Computed values

Task: estimate the PBE+D3(BJ) result for ordered VS₀.₅Se₁.₅ in P3m1 (-1% (0001) biaxial strain).
Answer: magnetic moment per atom 0.3 μB/atom

Q: What does GGA-PBEsol give for V₃CrO₈ in Cmmm (+0.5% (001) biaxial strain)?
A: The magnetic moment per atom is 0.4 μB/atom.

Task: estimate the DFT-LDA result for Fe₂NiB₃ in Cmcm (-4.5% (001) biaxial strain).
Answer: magnetic moment per atom 0.0 μB/atom

Q: What does GGA-PBEsol give for MnFePtCo₅ in Pmmm (-2% [010] uniaxial strain)?
A: The magnetic moment per atom is 1.7 μB/atom.

Experimentally, unstrained Fe3C (cementite, Pnma) has a saturation moment per atom of 1.2 μB (291 K, average per Fe atom at 18 C).
Task: estimate the DFT-LDA result for Fe3C in Pnma (-1.5% biaxial strain in the (100) plane).
Answer: magnetic moment per atom 1.3 μB/atom

Q: What does GGA-PBEsol give for MnFe2Ni9 in Cmmm (+1.6% biaxial strain in the (001) plane, other dimensions held)?
A: The magnetic moment per atom is 1.2 μB/atom.

Q: What does TPSS give for cobaltous carbonate in R-3c (moments aligned ferromagnetically)?
A: The magnetic moment per atom is 0.6 μB/atom.

In experiments on LiFePO4 (orthorhombic olivine, Pnma), the saturation moment per atom is 0.6286 μB (single crystal, in a saturating field, 5 K, pulsed-field magnetization).
Task: estimate the GGA-PBE result for lithium iron(II) phosphate in R-3 (remark: not the ground state).
Answer: magnetic moment per atom 0.0 μB/atom

Task: estimate the PBE+U result for Li₂Ti₂MnO₇ in P2₁/m.
Answer: magnetic moment per atom 0.2 μB/atom

Q: What does GGA-PBEsol give for Ba₂MnMoO₆ in Fm-3m (+4.5% biaxial strain in (001), no Poisson relaxation)?
A: The magnetic moment per atom is 0.5 μB/atom.

Task: estimate the optB88-vdW result for Fe₃Co₃Mn₂ in Pmmm (using the Fe₃Co₃Pt₂ cell parameters).
Answer: magnetic moment per atom 2.2 μB/atom

Task: estimate the DFT-LDA result for Fe3CoPtNi in P4mm.
Answer: magnetic moment per atom 1.8 μB/atom

Task: estimate the DFT-LDA result for an ultrathin sheet of MnFeSSe (in-plane uniaxial ε = -2.4%, ⊥ shortest lattice translation) (remark: doubtful).
Answer: magnetic moment per atom 0.3 μB/atom

Task: estimate the TPSS result for FeCo₂NiB₂ in Fmm2.
Answer: magnetic moment per atom 0.8 μB/atom

Task: estimate the PBE+U result for EuAgCu5 in Pnma.
Answer: magnetic moment per atom 0.0 μB/atom

Task: estimate the PW91 result for Co₆PtNi in P4/mmm.
Answer: magnetic moment per atom 1.4 μB/atom

Q: What does PBE+U give for NaCoMo₂O₈ in P-1?
A: The magnetic moment per atom is 0.0 μB/atom.

Experiment gives CrNiAs (P-62m) a net moment of 0.37 μB/atom (at 4.2 K, from magnetisation, by an Arrott plot, on a polycrystal).
Task: estimate the DFT-LDA result for CrNiAs in P-62m (-0.75% [11-20] uniaxial strain).
Answer: magnetic moment per atom 0.4 μB/atom

Task: estimate the TPSS result for ThCr2Si2-type SrCo2P2 in I4/mmm.
Answer: magnetic moment per atom 0.2 μB/atom

Q: What does revPBE give for Ba2MnFeO6 in P4/mmm?
A: The magnetic moment per atom is 0.7 μB/atom.

Q: What does GGA-PBE give for FeMn3Zn4 in P4/mmm (+1% biaxial strain in the (001) plane)?
A: The magnetic moment per atom is 1.3 μB/atom.

Q: What does GGA-PBE give for SrMnO3 in C2221 (+3% biaxial strain in the (001) plane, other dimensions held) (remark: not the ground state)?
A: The magnetic moment per atom is 0.6 μB/atom.

Q: What does revPBE give for ZrCr₃N₄ in Cmmm?
A: The magnetic moment per atom is 1.0 μB/atom.

Q: What does r²SCAN give for ErSi2 in P6/mmm?
A: The magnetic moment per atom is 0.9 μB/atom.